Computed values

Q: What does GAM give for AuAl₈ in I4/mmm?
A: The mean atomic volume is 15.7 Å^3/atom.

Q: What does MACE-MPA-0 (machine-learned potential) give for HfVGe in Fmmm?
A: The mean atomic volume is 16.7 Å^3/atom.

Task: estimate the r2SCANh result for Ca₃PClBr₂ in P4/mmm.
Answer: mean atomic volume 28.1 Å^3/atom

Task: estimate the r2SCAN result for IrGe in Pnma.
Answer: mean atomic volume 15.6 Å^3/atom
Measurements on it find a volume of 15.37 Å³/atom (diffraction).

Q: What does PBEsol give for InAl₂BAs₄ in R3m?
A: The mean atomic volume is 21.8 Å^3/atom.

Task: estimate the PBEsol result for Pb₃S₂Se in Immm.
Answer: mean atomic volume 26.6 Å^3/atom

Q: What does r2SCAN give for Y₂TaNbO₈ in C2?
A: The mean atomic volume is 12.3 Å^3/atom.

Task: estimate the PBEsol result for Hf₄CuZn in P4/mmm.
Answer: mean atomic volume 18.5 Å^3/atom

Task: estimate the HSE06 result for Ge2SeTe in Cm.
Answer: mean atomic volume 25.3 Å^3/atom

Q: What does EAM (force field) give for Pt₃Ag₇ in Pmm2?
A: The mean atomic volume is 16.1 Å^3/atom.

Q: What does PET-OMAD-S+D3(BJ) (machine-learned potential) give for MgZnS2 in Pmc21?
A: The mean atomic volume is 20.3 Å^3/atom.

Task: estimate the MACE-MPA-0 (machine-learned potential) result for MgY2Te4 in C2/m.
Answer: mean atomic volume 32.8 Å^3/atom

Task: estimate the r2SCAN result for Pt₅Cu in P4/mmm.
Answer: mean atomic volume 14.7 Å^3/atom

Q: What does optB86b-vdW give for AgLiCdSiS₄ in I4̄?
A: The mean atomic volume is 21.2 Å^3/atom.

Task: estimate the PET-OMat-S (machine-learned potential) result for KNaTeBr6 in P312.
Answer: mean atomic volume 39.0 Å^3/atom

Q: What does r2SCAN50 give for CsRbH2Br2Cl2 in C2?
A: The mean atomic volume is 30.8 Å^3/atom.